First-principles data

| Formula | Space group | Theory | Cell volume per atom [Å^3/atom] | experimental value |
|---|---|---|---|---|
| GdK3F6 | P21/c, monoclinic | BEEF-vdW | 20.5 | - |
| vacancy-ordered layered perovskite cesium bismuth bromide | - | MS2 | 39.8 | volume 38.79 Å³/atom (diffraction) |
| Er2Ba3P4S16 | Pbcn, orthorhombic | PBE0 | 25.3 | volume 24.56 Å³/atom (293 K, diffraction) |
| cubic Laves phase cerium dialuminide | - | MS2 | 20.8 | volume 21.74 Å³/atom (diffraction) |
| C15 Laves phase Ir2Ce | - | HSE06 | 18.5 | - |
| half-Heusler NiMnSb | - | LAK | 18.0 | volume 17.23 Å³/atom (diffraction) |
| C15 Ir2Nd | - | r²SCAN+D3 | 18.4 | volume 18.33 Å³/atom (diffraction) |
| A15 vanadium-gallium | Pm-3n, cubic | rVV10 | 13.8 | - |
| chromium gallium carbide | P63/mmc, hexagonal | optB86b-vdW | 11.0 | - |
| Y-124 | Cmmm, orthorhombic | optB86b-vdW | 13.4 | volume 13.49 Å³/atom (295 K, diffraction) |
| MnAl2O4 spinel | Fd-3m | HSE06 | 9.8 | - |
| Nowotny chimney-ladder Mn15Si26 | - | optB88-vdW | 12.1 | volume 12.18 Å³/atom (diffraction) |